Simulation summary

MAX-phase InZr₂N, under uniaxial strain of +0.5% in the [0001] direction / HISS / computed band gap: 0.00 eV
rhombohedral InCaI₃ (R3m, rhombohedral) / GW (G0W0 from r2SCAN) / computed band gap: 5.28 eV
L12 SnNi₃ (Pm3̄m, cubic), (001)-plane biaxial strain: -1% / optB88-vdW / computed band gap: 0.00 eV; vs experiment: unstrained SnNi3 (P63/mmc): band gap = 0 eV (a metal, no gap)
orthorhombic Ga₂Sr₂O₅ (Immm, orthorhombic) / HSE06 / computed band gap: 3.74 eV